## tetragonal InScN2 (space group I4_1/amd, no. 141)
MGGAC results
calculated energy gap: 2.28 eV

## monoclinic Zn3MgCdSTe4 (space group Cm, no. 8)
PBEsol results
calculated energy gap: 1.14 eV

## rhombohedral HfPbO3 (space group R3m, no. 160), -2.25% biaxial strain in the (0001) plane
HSE06 results
calculated energy gap: 4.13 eV
experimental value: unstrained HfPbO3 (perovskite, Pbam): band gap 3.4 eV (optical measurement)

## trigonal Al2Pd2MgBa (space group P-3m1, no. 164)
LDA results
calculated energy gap: 0.00 eV

## hexagonal AlZnV4N2 (space group P-6m2, no. 187)
HSEsol results
calculated energy gap: 0.00 eV

## rhombohedral SnPb2Br6 (space group R-3m, no. 166)
rev-vdW-DF2 results
calculated energy gap: 2.01 eV

## monoclinic Cd4Hg2TeSSe4 (space group Cm, no. 8)
HSE06 results
calculated energy gap: 0.64 eV

## monoclinic Al4N2PSb (space group Cm, no. 8)
HISS+SOC results
calculated energy gap: 0.00 eV

## Ba2GaNbO6 (space group Fm-3m), -1.5% biaxial strain in the (111) plane
HISS results
calculated energy gap: 5.58 eV

## Cd3Sc3As3SeS2 (space group Cm)
HSE06 results
calculated energy gap: 2.32 eV

## orthorhombic InHg2RbSe4 (space group I222, no. 23)
HSE06 results
calculated energy gap: 2.37 eV

## Ge6SiC (space group R3m), -1% uniaxial strain along [0001]
r²SCAN+rVV10 results
calculated energy gap: 0.00 eV

## orthorhombic Ga4As3Bi (space group Amm2, no. 38)
PBEsol results
calculated energy gap: 0.00 eV

## tetragonal GaKS2 (space group I4/mcm, no. 140)
r²SCAN-L results
calculated energy gap: 3.10 eV

## tetragonal GaW4Ge (space group P4/mmm, no. 123)
HISS+SOC results
calculated energy gap: 0.00 eV

## In5GaSe3S3 (space group P3m1), +0.75% biaxial strain in the (0001) plane
HSE06+D3(BJ) results
calculated energy gap: 1.21 eV

## Cd3In2GaP3Se3 (space group Cm), at 1 GPa
HSE06 results
calculated energy gap: 1.49 eV

## alpha-SnS (space group Pnma, no. 62), -2.25% uniaxial strain along [010], other dimensions held
HSE06 results
calculated energy gap: 1.06 eV
experimental value: unstrained SnS (orthorhombic, Pnma): band gap 1.09 eV (300 K)

## orthorhombic In2S2Se (space group Imm2, no. 44)
PBEsol results
remark: doubtful: the gap is so narrow that the bands may be crossed or inverted
calculated energy gap: 0.13 eV

## monoclinic HfS3 (space group P2_1/m, no. 11)
DD-PBE0 results
calculated energy gap: 1.90 eV
experimental value: band gap 1.95 eV

## orthorhombic MgCd2Se3 (space group Imm2, no. 44)
LDA results
calculated energy gap: 1.21 eV

## tetragonal Ga4InN5 (space group I-4m2, no. 119)
SOGGA11-X results
calculated energy gap: 4.11 eV
experimental value: Ga4InN5 (alloy, P63mc): band gap 2.58 eV (film, 51 nm, band-edge photoluminescence peak)

## cubic MnSi (space group Pm-3m, no. 221)
N12-SX results
calculated energy gap: 0.00 eV
experimental value: MnSi (P213): band gap 0 eV (a metal, no gap)

## Mg3S2Se (space group R3m)
HSE06 results
calculated energy gap: 3.83 eV

## fluorite-type CoSi2, -3% uniaxial strain along [111]
r²SCAN results
calculated energy gap: 0.00 eV

## cubic AgPdSc2 (space group Fm-3m, no. 225)
HSE06 results
calculated energy gap: 0.00 eV

## NiAs-type MgSe (space group P63/mmc), +1% biaxial strain in the (0001) plane
HSE12 results
calculated energy gap: 3.61 eV
experimental value: unstrained MgSe (zinc blende, F-43m): band gap 4.05 eV (300 K)

## tetragonal Li2Rb2SSe (space group P4mm, no. 99)
r²SCAN results
calculated energy gap: 3.19 eV

## trigonal Zn2STe (space group P3m1, no. 156), +2% uniaxial strain along [11-20]
LMBJ results
calculated energy gap: 1.66 eV
experimental value: unstrained ZnS0.5Te0.5 (alloy): band gap 2.36 eV

## monoclinic Be2Si2P3Sb (space group C2, no. 5)
HSEsol results
calculated energy gap: 1.30 eV

## tetragonal InNiMg (space group I4mm, no. 107), on the lattice of MgPtIn
HSE06 results
calculated energy gap: 0.00 eV

## orthorhombic WMg3P3 (space group Cmcm, no. 63)
HSE06 results
calculated energy gap: 0.00 eV